C12H16FeN6O2S2 (P-1): calculated and measured properties

### Volume
| source | value | notes |
|---|---|---|
| experiment | 11.20 Å³/atom | 293 K, diffraction |
| r2SCAN+rVV10 | 9.9 Å³/atom | calculated |